Calculated properties

formula & space group & case & functional & remark & result & lab value \\
\hline
Mg$_{2}$GeSiN$_{4}$ & Pc, monoclinic & at p = 2.5 GPa & HSE06@PBE & - & calculated bandgap energy 4.97 eV & - \\
BeZnSe$_{2}$ & P3m1, trigonal & applied [0001]–[11$\bar{2}$0] shear of +1.5% & HSE06@PBE & - & calculated bandgap energy 3.13 eV & - \\
14H-silicon carbide & - & biaxial ε$_{∥}$ = +2%, (0001) plane & PET-OMat-S (machine-learned potential) & - & average volume per atom 10.9 Å3/atom & unstrained SiC (P3m1): volume 10.35 Å³/atom (diffraction) \\
In$_{4}$GeO$_{8}$ & C2/m, monoclinic & - & DFT (PBEsol) & doubtful & hole effective mass (harmonic mean over directions) 4.941 mₑ & - \\